Calculated properties

GaInSbAs (Pmm2) / DFT-r2SCAN / density 5.512 g/cm³ / average nearest-neighbor distance 2.591 angstrom / cell length a 4.300 angstrom / b-axis length 4.339 angstrom / unit-cell parameter c 6.155 angstrom / average distance from the In site to its 4 nearest neighbors 2.721 angstrom
NaPbMnH₆ (F4̄3m) / MACE-MPA-0 (machine-learned potential) (remark: without LO-TO splitting) / highest phonon wavenumber at q = 0 (without LO–TO splitting) 1679 cm-1
Nb₆Cu₇ (R3̄m) / DFT-PBEsol / N(E) within ~0.4 eV of E_F 0.985 states/eV per atom / G_Hill 76.45 GPa / modulus of elasticity (Hill average) 201.7 GPa / elastic constant C11 285.3 GPa / elastic constant C12 144.7 GPa / elastic constant C13 124.8 GPa
C₁₁H₁₃ClN₂O (P1̄) / HSE06+D3 (remark: doubtful) / harmonic mean of the directional hole effective masses 5.783 m_e
CoGaGe (Pnma), biaxial ε_∥ = -0.75%, (001) plane / DFT-PBEsol / N(E) within ~0.4 eV of E_F 0.590 states/eV per atom / strain energy E_s 0.898 meV per atom / average in-plane normal stress (+ tensile, − compressive) -1.327 GPa
AgAl₂Se₄ (P4̄2m) / rMS-RPBEl / N(E) within ~0.2 eV of E_F 0.543 states/eV per atom
ScHfCoNi (F4̄3m), under +3.38% shear between [001] and [110] / DFT-HSE06 / calculated band gap E_g 0.00 eV
Ag₂Li₂TiS₄ (C2) / PET-OMat-S (machine-learned potential) / atomic volume 21.5 A^3/atom
Zn4As (Pm-3m) / DFT-PBEsol / E_form 0.57 eV per atom
In₃Al₄P₄Bi₃ (R3m), with the lattice vectors of In₃Al₄P₄Sb₃ / DFT-HSE06 / calculated band gap E_g 0.00 eV
ZrB12 (Fm-3m) / DFT-r2SCAN / atomic volume 7.8 A^3/atom; vs experiment: volume = 7.81 Å³/atom (140 K, diffraction)
TiTe₂ (P6₃/mmc) / r2SCAN+D3(BJ) / density 6.031 g/cm³ / average nearest-neighbor distance 2.786 angstrom / cell length a 3.749 angstrom / unit-cell parameter c 13.71 angstrom / min. NN distance for Ti 2.786 angstrom; vs experiment: TiTe2 (CdI2 type, P-3m1): density = 6.26 g/cm³ (X-ray diffraction)